Simulation summary

r2SCAN meta-GGA run on Pd6GaO8 [Fm-3m] finished: bulk modulus = 164 GPa
r2SCAN meta-GGA run on cesium aluminum tungstate (CsAlW2O8) [P-3m1] finished: electron self-trapping energy = 1.04 eV, depth of the electron polaron state below the conduction band minimum = 2.48 eV, depth of the small electron polaron state localised on tungsten = 2.48 eV
r2SCAN meta-GGA run on Pd30Zn4As [C2/m] finished: computed band gap E_g = 0.0 eV
a learned potential, on a structure that the potential relaxed and DFT didn't run on Mg6GeO8 [P4332] finished: MLIP-relaxed volume (no DFT relaxation) = 9.56 Å³ per atom, energy of formation ΔE_f from a machine-learned interatomic potential at the geometry optimized with that potential rather than DFT = -2.850 eV/atom, machine-learned force field energy above the hull of competing phases (MLFF-optimised geometry, not optimised by DFT) = 91 meV/atom
r2SCAN meta-GGA run on InPtNiBaGe [P4/nmm] finished: mass density = 9.02 g/cc, signed distance to the hull of all other phases (positive above) = 87 meV/atom, cohesive energy E_c = 4.35 eV/atom, density of states at the Fermi level = 0.60 per eV per atom
r2SCAN meta-GGA run on MnHfN2 [Pna21], (320) surface (remark: may be polar) finished: surface energy γ = 1.8 J m-2
r2SCAN+U run on TiCrO3 [P-1] finished: computed minimum vertical gap between the valence and conduction bands = 1.26 eV
r2SCAN meta-GGA run on AlZnPt2 (100) surface [P2_1] finished: r2SCAN-calculated energy of nondissociative adsorption of CO2 = -0.16 eV
HSE06 hybrid DFT run on AlMg2AgTe4 [I-42m] finished: hole Fermi surface complexity factor (HSE06) = 0.8, smallest principal hole effective mass (HSE06) = 0.67 m_e, m_h* in the heaviest direction (HSE06) = 0.95 m_e, HSE06 minimum direct VB1–VB2 splitting near the VBM = 0.05 eV, assured hole Fermi surface complexity factor (HSE06) = 0.8, assured hole density-of-states effective mass (HSE06) = 0.74 m_e
r2SCAN meta-GGA run on In4Au11AgPd20Ti4 [P4/mmm] finished: mass density = 13.07 g/cc, cohesive energy E_c = 4.21 eV/atom, density of states at the Fermi level = 0.351 per eV per atom
r2SCAN meta-GGA run on gallium orthoarsenate (GaAsO4) [P-1] finished: V/N = 12 Å³ per atom [experiment: GaAsO4 (P3121): volume = 13.61 Å³/atom (173 K, diffraction)]
r2SCAN meta-GGA run on V19S36 [P1] finished: signed distance to the hull of all other phases (positive above) = 24 meV/atom
r2SCAN meta-GGA run on Mg7PbAg16Ge8Se32 (110) surface [P-4] (remark: may be polar) finished: surface energy γ = 0.4 J m-2
r2SCAN meta-GGA run on thorium titanate (ThTi2O6) [P-31m] finished: magnetic moment = 0.0 μ_B/atom
a learned potential, on a structure that the potential relaxed and DFT didn't run on La4Sr3O9 [C2/c] finished: MLIP-relaxed volume (no DFT relaxation) = 18.47 Å³ per atom, energy of formation ΔE_f from a machine-learned interatomic potential at the geometry optimized with that potential rather than DFT = -3.335 eV/atom, machine-learned force field energy above the hull of competing phases (MLFF-optimised geometry, not optimised by DFT) = 164 meV/atom
r2SCAN meta-GGA run on InTcFe2 [P4/nmm] (remark: the magnetic order is undecided) finished: magnetic moment = 1.2 μ_B/atom
HSE06 hybrid DFT run on In2Mg13PbAg4Te20 [P1] finished: computed minimum vertical gap between the valence and conduction bands = 0.84 eV, computed E_g^SOC = 0.66 eV
r2SCAN meta-GGA run on Pt2Fe4Y (100) surface [P4_2/mnm] finished: surface energy γ = 1.9 J m-2
r2SCAN+DMFT at 600 K with a fixed double counting, paramagnetic run on ThCo4B [P6/mmm], double counting: fixed, kelvin: 600 finished: paramagnetic DMFT band gap = 0.0 eV, largest long-lived local moment along one axis in paramagnetic DMFT = 0.69 μB, largest unscreened (instantaneous) local moment along one axis within DMFT = 1.53 μB
r2SCAN+rVV10 run on PtBiO (112) surface [P4/nmm] finished: surface energy γ = 0.6 J m-2
r2SCAN+rVV10 run on RaAc11Sb4Te8 [Pmmm] finished: formation energy from the elements = -1.7 eV/atom
r2SCAN meta-GGA run on SnPb3Te4 (110) surface [Pm-3m] (remark: on (110), next to Sn and Te) finished: r2SCAN E_act for surface dissociation of H2 (gas-phase initial state) = 1.57 eV, r2SCAN transition-state energy for H2 dissociation = 1.57 eV
HSEsol run on MgNaRb13Ge16 [P2_1/c] finished: computed minimum vertical gap between the valence and conduction bands = 1.98 eV, computed E_g^SOC = 1.98 eV, mass density = 3.43 g/cc, signed distance to the hull of all other phases (positive above) = 1 meV/atom
GGA-PBEsol run on Y5Se2S5 [C2/m] finished: magnetic moment = 0.0 μ_B/atom